DFT results

| Compound | Space group | System | Functional | Atomic volume [A^3/atom] | expt. |
|---|---|---|---|---|---|
| Ta5Cr3 | No. 123 | - | PET-OMat-S (machine-learned potential) | 15.7 | - |
| TaSn2 | No. 180 | - | HSE | 20.4 | TaSn2 (Fddd): volume 22.04 Å³/atom (diffraction) |
| Sr3Sc2Cr2As2O5 | No. 139 | - | GGA-PBEsol | 15.9 | - |
| CaLaMg | No. 107 | - | r²SCAN | 34.5 | - |
| TaNbO5 | No. 71 | - | r²SCAN | 13.8 | - |
| Y2Ir6B | No. 225 | -2% biaxial strain in the (001) plane | r²SCAN | 15.0 | - |
| gamma-Si3N4 | Fd-3m | +1.5% biaxial strain in the (111) plane | GGA-PBEsol | 8.5 | unstrained Si3N4 (P63/m): volume 10.42 Å³/atom (diffraction) |
| NiPtAgCuGa4 | No. 25 | - | SevenNet-l3i5 (machine-learned potential) | 15.5 | - |